Compound & Space group & Functional & Compression modulus [GPa] & observed \\
\hline
orthorhombic Ba$_{2}$YCu$_{3}$O$_{7}$ & Pmmm, orthorhombic & rev-vdW-DF2, Reuss's bound, as under hydrostatic pressure & 118 & bulk modulus = 114.8 GPa (single crystal, high-pressure X-ray diffraction) \\
rock-salt SrSe & Fm-3m, cubic & RPBE & 37 & bulk modulus = 45 GPa \\
RhAs3 & Im-3 & r²SCAN & 128 & bulk modulus = 130 GPa (skutterudite) \\
alpha-Ca & - & optB88-vdW & 17 & bulk modulus = 17.16 GPa (298 K) \\